DFT results

Compound	Symmetry	Method	Computed energy gap [eV]	expt.
LaSeI	Pmmn	HSE06	3.46	-
AgGaTeS	Cc	HSE06	1.58	-
Ti5Al3C	P63/mcm	r2SCAN	0.00	-
TiTeSe	C2/m	r²SCAN+D4	0.00	-
magnesium tetraboride (MgB4)	Pnma	HSE06	0.67	-
La2SeS2	P-3m1	HSE06+D3	2.95	-
ordered PbHf0.5Zr0.5O3	Cm	G0W0 with spin-orbit coupling	3.77	-
LiThCu4	F-43m	r2SCAN	0.00	-
wurtzite GaN	P63mc	HSE06	3.20	band gap 3.4 eV (bulk)
Sr3Sn2O7	Cmcm	r²SCANh	4.09	-
K2TcBr6	Fm-3m	HSE06	2.50	-
La2MoO6	I41/acd	HSE06	4.00	optical gap 3.65 eV (at an unstated temperature, by reflection spectroscopy, on a powder)
TiW2O8	C2/m	an optimally tuned hybrid with spin-orbit coupling	4.29	-
AgZnInSe3	C2221	r²SCAN+rVV10	0.65	-
KBe4P3	P4/mmm	HSE06	1.33	-
palladium phosphide sulfide (PdPS)	Pbcn	an optimally tuned hybrid with spin-orbit coupling	1.67	optical gap 1.38 eV (single crystal, 298 K, optical transmission)